{"compound": "Gd3CoSn", "space_group": "Pm-3m", "method": "DFT-r2SCAN", "ΔHf [eV atom⁻¹]": -0.3}
{"compound": "HfSn2C3", "space_group": "P3m1", "method": "MS0", "ΔHf [eV atom⁻¹]": 0.5}
{"compound": "CaAs2S4", "space_group": "R-3m", "method": "SevenNet-l3i5+D3(BJ) (machine-learned potential)", "ΔHf [eV atom⁻¹]": -0.7}
{"compound": "SrN3I", "space_group": "P21/m", "method": "r2SCAN+D3(BJ)", "ΔHf [eV atom⁻¹]": -0.8}
{"compound": "Ti2TaAl5", "space_group": "Pmm2", "method": "DFT-r2SCAN", "ΔHf [eV atom⁻¹]": -0.4}
{"compound": "SrCu2Ge", "space_group": "R-3m", "method": "DFT-PBEsol", "ΔHf [eV atom⁻¹]": -0.3}
{"compound": "chalcopyrite silver gallium telluride", "experiment": "formation enthalpy = -140.2 kJ/mol", "method": "DFT-r2SCAN", "ΔHf [eV atom⁻¹]": -0.3}
{"compound": "Te5Se3O16", "space_group": "Pm", "method": "r2SCAN+D3(BJ)", "ΔHf [eV atom⁻¹]": -0.9}
{"compound": "TeSbBr", "space_group": "P3m1", "method": "r2SCAN+D3(BJ)", "ΔHf [eV atom⁻¹]": -0.5}
{"compound": "Co3NiRu4", "space_group": "Im-3m", "method": "DFT-HSE06", "remark": "doubtful", "ΔHf [eV atom⁻¹]": 0.0}
{"compound": "VCo3Ga4", "space_group": "P4/mmm", "method": "MACE-MPA-0 (machine-learned potential)", "ΔHf [eV atom⁻¹]": -0.3}
{"compound": "Pd6GeSi2", "space_group": "P-62m", "method": "OFR2", "ΔHf [eV atom⁻¹]": -0.6}
{"compound": "CaCu", "space_group": "R-3m", "method": "MS1", "remark": "doubtful: it includes the strain energy of another functional's geometry", "ΔHf [eV atom⁻¹]": -0.1}
{"compound": "Co2FeSi", "space_group": "Fm-3m", "experiment": "formation enthalpy = -154 kJ/mol (powder, 298 K, high-temperature direct synthesis calorimetry)", "method": "DFT-PBEsol", "ΔHf [eV atom⁻¹]": -0.4}
{"compound": "cubic niobium-tin", "experiment": "NbSn0.3333 (alloy, Pm-3n): formation enthalpy = -0.1678 eV/atom (298 K, Knudsen effusion mass spectrometry at high temperature)", "method": "DFT-r2SCAN", "ΔHf [eV atom⁻¹]": -0.2}
{"compound": "Sc2GeTe", "space_group": "R3m", "method": "DFT (LDA)", "ΔHf [eV atom⁻¹]": -1.0}